Compound & Space group & System & Method & Remark & top zone-centre optical mode [cm^-1] & observed \\
\hline
ordered Ta0.5Nb0.5W0.5Mo0.5 & I4/mmm & - & DFT (PBEsol) & without LO-TO splitting & 250 & - \\
ZrSe3 & P21/m & +1% uniaxial strain along [010] & rVV10 & without LO-TO splitting & 273 & unstrained ZrSe3 (monoclinic quasi-1D ZrSe3, P21/m): highest zone-centre phonon = 302 cm⁻¹ (300 K, Raman scattering) \\
GeTiV & P4/nmm & - & PET-MAD-S 1.6 (machine-learned potential) & without LO-TO splitting & 304 & - \\
MgS4Se2Zn5 & P3m1 & - & PET-OMat-S (machine-learned potential) & without LO-TO splitting & 353 & - \\
TiWCoCu & Pmmm & +2% uniaxial strain along [001], other dimensions held & r2SCAN meta-GGA & without LO-TO splitting & 323 & - \\
Ga4In2PSb5 & P3m1 & - & MACE-MPA-0 (machine-learned potential) & without LO-TO splitting & 328 & - \\
HfS2SnTe2 & P3m1 & - & rev-vdW-DF2 & without LO-TO splitting & 281 & - \\
LaSeF & R-3m & - & PET-MAD-S 1.6 (machine-learned potential) & without LO-TO splitting & 364 & - \\
AgGaGeO4 & I-4 & - & DFT (PBEsol) & without LO-TO splitting & 806 & - \\
SnZnZr4 & I422 & - & DFT (PBEsol) & without LO-TO splitting & 238 & - \\
CoCuO2 delafossite & - & - & DFT (PBEsol) & without LO-TO splitting & 689 & - \\
MoNNb & P4/nmm & - & HSE06 hybrid DFT & without LO-TO splitting & 608 & - \\